Compound; Symmetry; System; Theory; Remark; Result; experiment
skippenite (Bi2Se2Te); R-3m; free-standing 2D crystal, 1-layer; r2SCAN+D4; -; IP 6.17 eV; -
Ge15Si; Pm; neutral Ge monovacancy (V_Ge) (site 1 of 15), Si-rich case, periodic cell with 32 atoms; DFT (PBEsol); doubtful; formation energy 2.14 eV; -
WN; P63mc; (10-10) surface, 7.6 Å film; SevenNet-l3i5 (machine-learned potential); -; specific surface energy 1.24 J m-2; -
zirconium molybdenum carbide (Zr4MoC5); R-3m; neutral Zr monovacancy (V_Zr) (site 1 of 2), supercell size: 30 atoms, reference: pure elements; DFT (r2SCAN); doubtful: it includes the strain energy of another functional's geometry; formation energy 7.58 eV; -
intermetallic RuPdZnPb (110); P4mm; t_film = 11.4 Å; PW91; doubtful: it includes the strain energy of another functional's geometry; specific surface energy 0.70 J m-2; -
hafnium zirconium sulfide (Hf2ZrS6); C2/m; free-standing 2D crystal, 1-layer; DFT (LDA); -; EA 5.49 eV; -
Ga4PAsSb2; Cm; (010) surface, 8.3 Å film; DFT (PBEsol); -; "average nearest-neighbour interatomic distance 2.441 Å; slab thickness d between the centres of the outermost atoms 7.019 Å; minimum nearest-neighbour distance 2.324 Å"; -
Zr2Zn4SiGeN8; P1; -; DFT (PBE); doubtful; hole effective mass (harmonic mean over directions) 2.966 m_0; -
aluminum antimonide; -; film with its surfaces parallel to the (110) planes, thickness: approx. 9 Å; SCAN; -; IP 5.11 eV; -
zinc-blende aluminum nitride (110); -; t_film = 4.6 Å; DFT (r2SCAN); -; calculated direct band gap 2.668 eV; AlN (F-43m): smallest direct gap 5.93 eV (film, spectroscopic ellipsometry)
Mo2Nb2SSe7; P3m1; neutral antisite Mo on the Se sublattice (Mo_Se) (site 1 of 7), supercell size: 36 atoms, reference: pure elements; optB88-vdW; doubtful: it includes the strain energy of another functional's geometry; formation energy 4.38 eV; -
potassium hexafluorobromate (11-20); R-3; t_film = 3.8 Å; DFT (PBEsol); -; EA 4.61 eV; -
Ga4In2As5P; Cm; -; DFT (LDA); doubtful: it includes the strain energy of another functional's geometry; energy relative to the composition-weighted average of InGa2P3 and InGa2As3 in their Cm forms 2.365 meV/atom; -
Mo2S3Te; P3m1; neutral Mo monovacancy (V_Mo) (next to 3 S and 3 Te), 24-atom simulation cell; DFT (LDA); -; calculated energy gap between occupied and unoccupied states 0.000 eV; -
AlGa5P3N3; Cm; -; DFT (PBEsol); -; "average distance from N to its 4 nearest neighbors 2.004 Å; average distance from P to its 4 nearest neighbors 2.307 Å"; -
beta-tin(IV) nitride (0001); -; t_film = 3.4 Å; HSE06@PBE; -; IP 6.92 eV; Sn3N4 (Fd-3m): ionisation energy 5.9 eV (film)
intermetallic LiMg7; Im-3m; -; DFT (PBE); -; "DOS within ~0.4 eV of E_F 0.390 states/eV per atom; ΔE_mix vs. Im-3m Li and Im-3m Mg -23.31 meV/atom; highest Gamma-point phonon wavenumber of the calculated cell 290.6 cm⁻¹"; -
MoSTe; P-3m1; free-standing 2D crystal, 3-layer; PET-OMat-S+D3(BJ) (machine-learned potential); -; cleavage energy E_cl 0.56 J m-2; -
NbTa2CN2 (010); Amm2; t_film = 18.3 Å; DFT (LDA); doubtful: it includes the strain energy of another functional's geometry; specific surface energy 3.68 J m-2; -
3C-germanium carbide; -; Al on the Ge site (Al_Ge), 1 of 16 replaced; DFT (r2SCAN); -; substitution energy -0.01 eV; -
HfW; Pm-3m; (110) surface, 11.6 Å film; DFT (PBEsol); -; DOS within ~0.2 eV of E_F 1.365 states/eV per atom; -
Sn3GeO8; Cmmm; neutral O vacancy (site 3 of 3), 24-atom cell, from the pure elements; PBE+D3(BJ); doubtful: it includes the strain energy of another functional's geometry; formation energy 3.76 eV; -
thallium metal (111); Im-3m; t_film = 16.1 Å; DFT (PBE); doubtful; DOS within ~0.2 eV of E_F 0.313 states/eV per atom; -
tungsten molybdenum selenide (WMoSe4); Pmma; free-standing 2D crystal, 1-layer; r2SCAN+rVV10; doubtful; electron band mass 0.51 m_0; -
zinc-blende cadmium selenide (110); -; t_film = 8.8 Å; HSE06@PBE; -; EA 4.23 eV; CdSe (P63mc): electron affinity 4.95 eV (approximate value)
rock-salt lead(II) selenide (110); Fm-3m; t_film = 19.8 Å; SCAN; doubtful: it includes the strain energy of another functional's geometry; specific surface energy 0.44 J m-2; -
intermetallic TiNbCo3Al3; R-3m; Ni on the Co site (Ni_Co), 1 of 12 replaced; DFT (PBEsol); -; "DOS within ~0.4 eV of E_F 0.738 states/eV per atom; spin polarization near E_F -0.36 %; max. atomic spin moment m_s 0.189 μ_B"; -
Ga4AlPAs4; Imm2; -; DFT (r2SCAN); -; "unit-cell edge length a 3.981 Å; cell length b 19.89 Å; lattice parameter c 5.620 Å; mass per unit volume 4.750 g/cm³; average nearest-neighbour interatomic distance 2.420 Å; average distance from Ga to its 4 nearest neighbors 2.440 Å"; -
Sb4SeTe5; C2/m; -; PET-OMat-S (machine-learned potential); doubtful: it relaxed to a cell whose proportions differ from the given one's by over 8%; mean atomic volume 35.1 Å³/atom; -
PbSnSSe; P4/mmm; -; DFT (LDA); -; calculated band gap 0.00 eV; -
aluminium tantalate (001); P2/c; t_film = 7.3 Å; HSE06@PBE; -; EA 2.99 eV; -
intermetallic MnNiAl2; P4/mmm; -; DFT (LDA); -; "DOS within ~0.2 eV of E_F 0.490 states/eV per atom; avg. Fermi velocity v_F 4.037 10⁵ m/s; spin polarization near E_F -29.47 %; max. atomic spin moment m_s 2.063 μ_B"; -